DFT results

Within r²SCAN, MoSi2 (Cccm) is found to have an atomic volume of 13.3 Å³ per atom. When MoSi2 (I4/mmm) is measured, the volume is 13.42 Å³/atom (diffraction). SnNb6Te (No. 200) was studied in r2SCAN+rVV10, where its atomic volume equals 18.3 Å³ per atom. Within r²SCAN, Zr4MgC4O (No. 87) is found to have a net magnetization of 0.00 μ_B/atom. Within G₀W₀@r2SCAN (with r2SCAN's spin-orbit coupling added), BeScAsS (No. 156) is found to have a theoretical minimum direct band gap (G0W0+SOC) of 2.37 eV and a theoretical ΔEg (direct minus fundamental, SOC-corrected G0W0) of 1.05 eV.